Calculated properties

Compound  Symmetry  System  Theory  Remark  Result  measured
C9H5N  P-1  -  r²SCAN+D3(BJ)  -  a 3.761 Å; b lattice parameter 8.776 Å; length of lattice vector c 10.17 Å; D_calc 1.300 g/cc; nearest-neighbor distance averaged over all atoms 1.147 Å; shortest center-to-vertex distance in the C coordination polyhedron 1.081 Å  -
NaAc2FeS6  Fm-3m  -  r²SCAN  -  V/N 21.7 A^3/atom  -
FeGa2  P4/mmm  -  MACE-MPA-0 (machine-learned potential)  not the ground state  B_0 115 GPa  -
Cu3Au-type Mn3Ge  -  -  r²SCAN  -  a 3.783 Å; D_calc 7.281 g/cc; nearest-neighbor distance averaged over all atoms 2.675 Å  a = 3.802 Å (powder, X-ray Rietveld refinement)
Tl2InBr4Cl  I4mm  -  CAM-B3LYP  -  calculated E_g (direct) 6.672 eV  -
NaAlGeSe4  I-4  -  HSE  -  CBM effective mass 0.67 m_e  -
BaIn2O4  P2_1/m  (100) biaxial strain, ε = -0.8%  SevenNet-0 (machine-learned potential)  -  strain-induced change in total energy 1.173 meV/atom; mean biaxial stress (tension positive) -1.453 GPa  -
Nb6FeSb2  P-62m  with the lattice vectors of Nb6FeBi2  GGA-PBEsol  -  mean density of states in a window of roughly ±0.2 eV centred on E_F 0.737 states/eV per atom  -